Computed values

At the r2SCAN level, sudburyite (PdSb) (P63/mmc) (remark: doubtful: it includes the strain energy of another functional's geometry) shows an energy of formation of -0.43 eV/atom.

At the PET-OMat-S (machine-learned potential) level, LaNiAl3 (I4mm, tetragonal) shows an energy of formation of -0.56 eV/atom.

At the SCAN level, HfZrN2 (P-6m2) shows an energy of formation of -1.95 eV/atom.

According to optB88-vdW, ordered Ge0.2Sn0.8C (R3m, rhombohedral) has an energy of formation of 1.15 eV/atom.

According to r2SCAN, CoAl (P2/m) (remark: doubtful: it includes the strain energy of another functional's geometry) has an energy of formation of -0.38 eV/atom. In experiments on CoAl (Pm-3m), the formation enthalpy is -110 kJ/mol (thermochemical measurement).

At the r2SCAN+rVV10 level, CaIn2C2 (P2/m, monoclinic) shows an energy of formation of 0.74 eV/atom.

At the PBEsol level, Mn2TiMoO7 (Cm, monoclinic) shows an energy of formation of -2.10 eV/atom.

At the PBE level, PrCoCdIn3 (Cmcm, orthorhombic) shows an energy of formation of -0.26 eV/atom.

According to PET-OMat-S (machine-learned potential), Ni2Cu3Co3 (P-6m2, hexagonal) has an energy of formation of 0.34 eV/atom.

At the optB88-vdW level, SnZnO2 (P4mm, tetragonal) shows an energy of formation of -1.31 eV/atom.

According to PET-OMat-S (machine-learned potential), ordered In0.625Al0.375N (P1, triclinic) has an energy of formation of -0.48 eV/atom.

According to r2SCAN+rVV10, TaMoSe4 (P2/m, monoclinic) (remark: doubtful: it includes the strain energy of another functional's geometry) has an energy of formation of -0.70 eV/atom.

According to PW91, Cr2WHfN4 (P3m1, trigonal) (remark: doubtful: it includes the strain energy of another functional's geometry) has an energy of formation of -0.82 eV/atom.

At the LDA level, CsRbClI (P4mm, tetragonal) (remark: doubtful: it includes the strain energy of another functional's geometry) shows an energy of formation of -1.91 eV/atom.

According to LDA, PtTe2 (P-3m1, trigonal) (remark: doubtful: it includes the strain energy of another functional's geometry) has an energy of formation of -0.40 eV/atom. In experiments on it, the formation enthalpy is -81 kJ/mol (powder, 298.15 K, calorimetry).

At the LDA level, TiHf3Se2Te6 (P3m1, trigonal) (remark: doubtful: it includes the strain energy of another functional's geometry) shows an energy of formation of -0.74 eV/atom.

According to PET-MAD-S 1.6 (machine-learned potential), Hf5CN4 (R-3m, rhombohedral) has an energy of formation of -1.78 eV/atom.

At the MS2 level, cubic double perovskite Sr2NiWO6 (remark: doubtful: it includes the strain energy of another functional's geometry) shows an energy of formation of -2.42 eV/atom.

At the MACE-MPA-0 (machine-learned potential) level, HfZr2NbO8 (Pmm2) shows an energy of formation of -3.29 eV/atom.

According to r2SCAN, Pb4ZrO6 (R-3c, rhombohedral) (remark: doubtful: it includes the strain energy of another functional's geometry) has an energy of formation of -1.78 eV/atom.

At the SCAN level, VWS4 (P-6m2, hexagonal) (remark: doubtful: it includes the strain energy of another functional's geometry) shows an energy of formation of -0.95 eV/atom.

According to PBE+U, Gd2Pt7SiP3 (I-4m2, tetragonal) has an energy of formation of -0.84 eV/atom.

According to WC, FeZnTe2 (P-4m2, tetragonal) (remark: doubtful: it includes the strain energy of another functional's geometry) has an energy of formation of 0.09 eV/atom.

At the PBEsol level, InAlPSb (Pmm2, orthorhombic) shows an energy of formation of -0.17 eV/atom.